1. TaSiC$_2$ in P6$_3$mc, hexagonal: DFT-PBEsol volume 12.2 Å³/atom
2. Sr$_2$TiNbS$_6$ in P4/mmm, tetragonal: PW91 formation energy -1.44 eV/atom
3. cubic perovskite SrNbO$_3$ in Pm$\bar{3}$m, cubic, -2.25% biaxial strain in the (001) plane: DFT-PBE density 5.867 g/cm³, mean distance to the nearest neighbour 2.162 Å, shortest distance from Sr to its first shell of neighbours 2.803 Å, longest distance from Sr to its first shell of neighbours 2.857 Å, strain normal to the (001) plane 1.472 %
4. NbRu3O8 in Cmmm: DFT-PBE computed band gap 0.00 eV
5. rutile germania, -0.8% uniaxial strain along [100]: WC hole mass (harmonic mean over directions) 1.457 m_e, energy relative to the unstrained cell 0.193 meV/atom, uniaxial stress, positive in tension -0.972 GPa
6. Ca5OS4 in I4/mmm: DFT-PBEsol computed smallest direct gap 2.057 eV
7. Ge$_2$Sc$_2$Te$_5$ in P$\bar{3}$m1, trigonal: DFT-PBEsol computed band gap 0.50 eV
8. Pb$_3$C$_2$Ge in P3m1, trigonal: DFT-PBEsol volume 22.4 Å³/atom
9. Cu$_2$PbZrTe$_4$ in Pm, monoclinic: DFT-PBE computed band gap 0.00 eV
10. ordered Mg$_{0.5}$Zn$_{0.5}$Se in P3m1, trigonal: GLLB-SC computed smallest direct gap 2.785 eV
11. manganese telluride in P6$_3$/mmc, hexagonal, at 4 GPa: DFT (LDA) net magnetic moment 0.00 μB/atom
12. ordered Ta$_{0.75}$Nb$_{0.25}$W$_{0.25}$Mo$_{0.75}$ in Cmm2, orthorhombic, +0.5% biaxial strain in the (001) plane: DFT-PBE longest distance from Nb to its first shell of neighbours 2.839 Å, strain normal to the (001) plane -0.505 %
13. ordered Ba$_{0.5}$Sr$_{0.5}$ZrO$_3$ in P4/mmm, tetragonal, +3.6% shear strain between [100] and [001]: optB86b-vdW computed smallest direct gap 3.211 eV
14. MoTaSe2Te2 in P3m1: DFT-PBEsol density of states within about 0.2 eV of the Fermi level 0.527 states/eV per atom
15. Ta$_5$W$_2$C$_7$ in R$\bar{3}$m, rhombohedral, -2% uniaxial strain along [1-100]: PET-OMat-S (machine-learned potential) volume 10.9 Å³/atom
16. ZrSiC2 in R3m, +0.75% uniaxial strain along [0001]: DFT (r2SCAN) (remark: without LO-TO splitting) highest zone-center phonon frequency 767 cm-1
17. gamma-silicon nitride: PET-OMat-S (machine-learned potential) energy relative to the I-43d structure 56.34 meV/atom
18. KSrTiBiO$_6$ in F$\bar{4}$3m, cubic: MACE-MPA-0 (machine-learned potential) volume 13.7 Å³/atom
19. B1 aluminum phosphide: GFN1-xTB (tight binding) energy relative to the wurtzite structure 176.1 meV/atom
20. PbSi$_4$C$_7$ in P$\bar{6}$, hexagonal, at 2 GPa: PBE+D3(BJ) computed smallest direct gap 0.267 eV
21. IrCoAl$_2$ in P4/mmm, tetragonal, +2% uniaxial strain along [110], other dimensions held: DFT-PBEsol density of states within about 0.2 eV of the Fermi level 0.308 states/eV per atom, mean Fermi velocity 4.059 10⁵ m/s, spin polarisation near the Fermi level 16.09 %, largest spin moment on one atom 0.282 μB, energy relative to the unstrained cell 5.734 meV/atom, uniaxial stress, positive in tension 7.453 GPa
22. Ti2PtPdSi4 in Pm, -2% uniaxial strain along [010]: DFT-PBE volume 14.9 Å³/atom
23. TaNbTiN$_3$ in P$\bar{6}$2m, hexagonal: DFT-PBE density of states within about 0.4 eV of the Fermi level 0.259 states/eV per atom
24. L12 ScGa$_3$ in Pm$\bar{3}$m, cubic, on the lattice of ScAl3: DFT-PBE mean distance to the nearest neighbour 2.903 Å, mean distance from the Ga site to its 12 nearest neighbours 2.903 Å
25. Li$_2$SnWO$_6$ in R3, rhombohedral: PET-OMat-S+D3(BJ) (machine-learned potential) bulk modulus 135 GPa
26. ordered Ga$_{0.5}$Al$_{0.5}$As in P3m1, trigonal: MS2 mean electron effective mass 0.09 m_e
27. InB3N4 in P3m1: SevenNet-l3i5 (machine-learned potential) elastic constant C44 74.12 GPa
28. ordered PbZr$_{0.5}$Ti$_{0.5}$O$_3$ in P4mm, tetragonal, -1% biaxial strain in the (001) plane: revPBE (remark: doubtful: it includes the strain energy of another functional's geometry) energy relative to the unstrained cell -0.393 meV/atom
29. NaNbO$_2$ in R$\bar{3}$m, rhombohedral: MACE-MPA-0 (machine-learned potential) volume 11.3 Å³/atom; vs experimental value: NaNbO2 (P63/mmc): volume = 11.01 Å³/atom (diffraction)
30. MoAl in Cmmm, +4.5% uniaxial strain along [100], other dimensions held: PET-OMat-S (machine-learned potential) lowest optical phonon at the zone centre (negative if imaginary) 85.24 cm⁻¹
31. tetragonal zirconium dioxide, +3% uniaxial strain along [110], other dimensions held: PBE0@PBE computed smallest direct gap 6.623 eV; vs experimental value: ZrO2 (tetragonal, P42/nmc): smallest direct gap = 5.87 eV (film, nanostructure, 5 nm layers in Al2O3 nanolaminate, Al2O3 absorption subtracted, optical transmission and reflection)
32. ordered Ga$_{0.75}$Al$_{0.25}$As$_{0.25}$Sb$_{0.75}$ in P3m1, trigonal: DFT-PBEsol density of states within about 0.2 eV of the Fermi level 0.036 states/eV per atom